Calculated properties

compound & symmetry & case & theory & remark & highest zone-center phonon frequency [cm⁻¹] & experiment \\
\hline
AlB2-type HfB2 & - & ε_[0001] = -3%, uniaxial & GGA-PBEsol & without LO-TO splitting & 796 & - \\
LiMn4O8 & #166 & - & PET-OMat-S (machine-learned potential) & without LO-TO splitting & 581 & - \\
In3GaTe4 & #97 & - & LDA & without LO-TO splitting & 188 & - \\
rutile-type SiO2 & - & - & r²SCAN & without LO-TO splitting & 957 & highest zone-centre phonon = 967 cm⁻¹ (rutile (stishovite), Raman scattering) \\
antiperovskite ZnCNi3 & - & at the lattice parameters of MgCNi3 & MACE-MPA-0 (machine-learned potential) & without LO-TO splitting & 470 & - \\
Sn5Si3 & #215 & - & GFN1-xTB (tight binding) & without LO-TO splitting & 354 & - \\
TeSiO4 & #65 & - & SevenNet-0 (machine-learned potential) & without LO-TO splitting & 734 & - \\
BeAu4Se6 & #166 & - & MACE-MPA-0 (machine-learned potential) & without LO-TO splitting & 236 & - \\
Zr2InSe3 & #164 & - & PET-OMat-S (machine-learned potential) & without LO-TO splitting & 241 & - \\
Mn3Co3Ga2N2 & #47 & - & PET-OMat-S (machine-learned potential) & without LO-TO splitting & 688 & - \\
GaBP2 & #115 & - & SevenNet-0 (machine-learned potential) & without LO-TO splitting & 563 & - \\
LaScO3 & #156 & - & GGA-PBEsol & without LO-TO splitting & 576 & - \\
HgZnSeTe & #160 & under biaxial strain of -1.2% in the (0001) plane & Stillinger-Weber (force field) & without LO-TO splitting & 294 & - \\
MgHg2SeTe2 & P3m1 & - & revPBE+D3 & without LO-TO splitting & 299 & - \\
WMoS4 & #187 & - & GFN1-xTB (tight binding) & doubtful: it relaxed to a cell whose proportions differ from the given one's by over 8%; without LO-TO splitting & 445 & - \\
Na5LiF6 & #12 & - & PET-MAD-S 1.6 (machine-learned potential) & without LO-TO splitting & 429 & - \\